Simulation summary

With rSCAN, we obtain for Ag2GeS3 (Cmc21) an electron effective mass m* of 0.17 m0. With PET-OMat-S (machine-learned potential), we obtain for GeSi7C8 (P3m1) a compression modulus of 205 GPa. As measured, unstrained TaP (I41md) has a band gap of 0 eV (metallic, no gap). Calculations on TaP (P-6m2) (+2.4% (0001) biaxial strain) with DFT-LDA yield a calculated E_gap of 0.00 eV. In the lab, Nb2O5 (C2/c) shows a volume of 11.91 Å³/atom (diffraction). With DFT (PBE), we obtain for Nb2O5 (I4/mmm) a volume of 19.2 Å³ per atom. With r2SCAN meta-GGA, we obtain for TaFeSb (F-43m) (using the VFeSb cell parameters) a calculated minimum vertical band gap of 1.915 eV. With DFT (PBEsol), we obtain for Ba2TiSnO6 (Pmm2) (-0.5% (010) biaxial strain) an elastic strain energy of 0.699 meV per atom and an avg. in-plane stress (+ = tension) of -1.403 GPa. With WC, we obtain for MgSiAs2 (Pna21) an electron effective mass m* of 0.37 m0. With PET-OMAD-S (machine-learned potential), we obtain for ScGaN2 (P3m1) (-1% biaxial strain in the (11-20) plane) an elastic strain energy of 1.852 meV per atom and an avg. in-plane stress (+ = tension) of -2.282 GPa.